Q: What does vdW-DF-C09 give for ZnTe?
A: The atomic volume is 29.0 Å³/atom.
In the lab, it shows a volume of 28.22 Å³/atom (diffraction).

Task: estimate the PBEsol+D3 result for chalcopyrite CuInSe2.
Answer: atomic volume 23.8 Å³/atom
In the lab, it shows a volume of 24.24 Å³/atom (diffraction).

Q: What does rev-vdW-DF2 give for hexagonal graphite (C) (+1% biaxial strain parallel to (0001))?
A: The atomic volume is 8.8 Å³/atom.
As measured, unstrained C (P63/mmc) has a volume of 8.82 Å³/atom (diffraction).

Task: estimate the PET-MAD-S 1.6 (machine-learned potential) result for B2 ScRu [Pm-3m] (-1% biaxial strain in the (001) plane).
Answer: atomic volume 16.1 Å³/atom
Experimentally, unstrained ScRu (Pm-3m) has a volume of 16.43 Å³/atom (diffraction).